Calculated properties

olivine lithium manganese arsenate, +1% [001] uniaxial strain | HSE06 hybrid DFT (remark: not the ground state) | computed energy gap: 2.94 eV
rhombohedral B2PSb (space group R3m, no. 160), at p = 8 GPa | DFT-LDA | volume: 13.8 A^3/atom
PbSn3O4, sheet, -1.2% uniaxial strain along a shortest lattice vector | GGA-PBEsol | total energy per atom referenced to zero strain: 0.212 meV per atom | uniaxial stress (tension positive): -0.131 N/m
hexagonal C2SiTa (space group P63mc, no. 186), -1.5% [1-100] uniaxial strain | PET-OMAD-S (machine-learned potential) | volume: 12.1 A^3/atom
tetragonal niobium arsenide (NbAs) (space group I41md, no. 109) | r2SCAN meta-GGA (remark: doubtful) | Hill-averaged shear modulus GH: 91.55 GPa | E_Hill: 233.2 GPa | C11: 284.5 GPa | C12: 152.7 GPa | C13: 107.3 GPa | C33: 252.6 GPa
BaSrP4O12 (space group P2/m) | MACE-MPA-0+D3(BJ) (machine-learned potential) (remark: without LO-TO splitting) | top zone-centre optical mode: 903 cm^-1
trigonal AsGa2InP2 (space group P3m1, no. 156), at p = 4 GPa | GGA-PBEsol | volume: 21.5 A^3/atom
trigonal In8S3Se5 (space group P3m1, no. 156) | MACE-MPA-0+D3(BJ) (machine-learned potential) | heat of formation: -0.54 eV per atom
monoclinic Hf3Si5Ti2Zr2 (space group C2, no. 5), at p = 6 GPa | GGA-PBE | computed energy gap: 0.00 eV
monoclinic Nb3Ni4Si4W (space group Pm, no. 6) | PET-MAD-S 1.6 (machine-learned potential) | volume: 13.1 A^3/atom
monoclinic rubidium dichromate (Rb2Cr2O7) (space group C2/c, no. 15), -1.5% [010] uniaxial strain | DFT-LDA | lattice parameter a: 12.93 Å | lattice parameter b: 7.207 Å | c-axis lattice parameter: 7.501 Å | ρ_calc: 3.680 g/cc | average nearest-neighbor distance: 1.834 Å | minimum first-shell distance around Rb: 2.770 Å [experimental value: Rb2Cr2O7 (C2/c): a = 13.33, b = 7.55, c = 7.73 Å (X-ray diffraction, on the paper's own axes); unstrained Rb2Cr2O7 (triclinic, P-1): density 3.25 g/cm³ (single crystal, X-ray density, X-ray diffraction)]
cubic indium nitride | rev-vdW-DF2 | volume: 15.7 A^3/atom [experimental value: InN (P63mc): volume 15.39 Å³/atom (diffraction)]
orthorhombic AgMg6Sb (space group Amm2, no. 38) | r2SCAN meta-GGA | heat of formation: -0.09 eV per atom
orthorhombic AsCa3Sb (space group Pmm2, no. 25), +2% equibiaxial strain in (001) | DFT-LDA | effective mass of electrons: 0.27 m₀
ZB gallium arsenide, +3% [110] uniaxial strain | LDA (VWN) (remark: doubtful: the gap is so narrow that the bands may be crossed or inverted) | computed minimum direct band gap: 0.050 eV [experimental value: unstrained GaAs (cubic, F-43m): band gap 1.4 eV (298 K)]
ThP2C (space group R-3m) | MACE-MPA-0 (machine-learned potential) (remark: doubtful: the cell is unstable against strain in DFT) | C11: 129.7 GPa | C12: 161.9 GPa | C13: 61.51 GPa | C33: 146.3 GPa | C44: -10.74 GPa
orthorhombic O6TiZr2 (space group Immm, no. 71) | WC (remark: doubtful: it includes the strain energy of another functional's geometry) | heat of formation: -3.36 eV per atom
tetragonal Al2InN4Sc (space group I-4, no. 82), under biaxial strain of -3% in the (001) plane, other dimensions fixed | GGA-PBEsol | static relative permittivity: 10.1
monoclinic GeO8Si2Sn (space group C2, no. 5) | GGA-PBE | effective mass of electrons: 0.61 m₀
cubic Ag3BGd (space group Pm-3m, no. 221), cell parameters taken from GdRh3B | revPBE | net magnetic moment μ: 1.51 Bohr magnetons per atom
triclinic CdMgO4Zn2 (space group P1, no. 1) | MACE-MPA-0 (machine-learned potential) | heat of formation: -1.72 eV per atom
trigonal GaInP2 (space group P3m1, no. 156), under biaxial strain of -2.25% in the (10-10) plane, other dimensions fixed | MACE-MPA-0 (machine-learned potential) | total energy per atom referenced to zero strain: 13.28 meV per atom | average in-plane stress (σxx + σyy)/2 (tensile > 0): -4.149 GPa
trigonal CN2Nb6 (space group P-31m, no. 162), P-31m ordered phase, 67% dissimilar pairs | DFT-LDA | density of states within about 0.4 eV of the Fermi energy: 0.374 states/eV per atom
GaInSSe, 2D slab, both in-plane lattice constants changed by +3% | DFT-LDA (remark: doubtful) | electron affinity χ: 5.02 eV